First-principles data

Crystal	Symmetry	Case	observed	Theory	Remark	Result
Rb2NaGaI4	P2/m	-	-	r2SCAN	doubtful	harmonic average of the effective mass of holes over crystal directions 1.488 m_0
AlInScN₃	No. 156	+2% biaxial strain in the (0001) plane	-	GW (G₀W₀@r²SCAN)	-	calculated band gap 2.99 eV
Mo₂Si	No. 140	-	-	HSE06	without LO-TO splitting	ω_max(Γ) 475 1/cm
Mg2SiO4	P-3m1	+0.5% biaxial strain in the (0001) plane	unstrained Mg2SiO4 (forsterite, Pnma): thermal conductivity 5.03 W/(m K) (293 K), thermal conductivity 5.12 W/(m K), thermal conductivity 3.3 W/(m K) (ceramic)	PET-OMat-S (machine-learned potential)	-	mean κ_lat (T = 300 K) 6.204 W/(m·K); in-plane (⊥ c) lattice thermal conductivity at 300 K 4.061 W/(m·K); c-axis κ_lat at 300 K 10.49 W/(m·K); direction-averaged lattice contribution to the thermal conductivity at 300 K with every element isotopically pure 6.303 W/(m·K)
SnAuAg	No. 216	-	-	HSE06	-	ΔH_f -0.05 eV/atom
CuAuYMg	No. 216	-	-	PET-OMat-S (machine-learned potential)	-	average volume per atom 19.7 Å³ per atom
AgLi₃Ba₄P₄	No. 44	-	-	r2SCAN	-	softest optical mode frequency at q = 0 (negative if unstable) 64.46 1/cm
MgSc2Zn	Fm-3m	-	-	HSE03	-	softest optical mode frequency at q = 0 (negative if unstable) 132.0 1/cm
MgAuPd	No. 107	-	-	SevenNet-l3i5 (machine-learned potential)	without LO-TO splitting	ω_max(Γ) 227 1/cm
Hf₅NbC₆	No. 164	-	-	r2SCAN	-	ΔH_f -1.08 eV/atom
4H-silicon carbide	-	+2.4% uniaxial strain along [11-20]	unstrained SiC (R3m): volume 10.33 Å³/atom (diffraction)	GFN1-xTB (tight binding)	-	average volume per atom 11.5 Å³ per atom
FeScB₂O₆	No. 148	-	-	r2SCAN	not the ground state; without LO-TO splitting	ω_max(Γ) 1226 1/cm
Ba₃BSbO₃	No. 194	-	-	PET-OMat-S (machine-learned potential)	-	softest optical mode frequency at q = 0 (negative if unstable) 41.57 1/cm; mean κ_lat (T = 300 K) 1.016 W/(m·K); in-plane (⊥ c) lattice thermal conductivity at 300 K 1.055 W/(m·K); c-axis κ_lat at 300 K 0.938 W/(m·K); direction-averaged lattice contribution to the thermal conductivity at 300 K with every element isotopically pure 1.023 W/(m·K)
Ca2Ag	I4/mcm	-	-	optB88-vdW	doubtful: it includes the strain energy of another functional's geometry	ΔH_f -0.29 eV/atom
AlWO₄	No. 65	-	-	PET-OMAD-S (machine-learned potential)	without LO-TO splitting	ω_max(Γ) 867 1/cm
SnPb₂CdTe₄	No. 10	-	-	PET-MAD-S 1.6 (machine-learned potential)	-	average volume per atom 32.6 Å³ per atom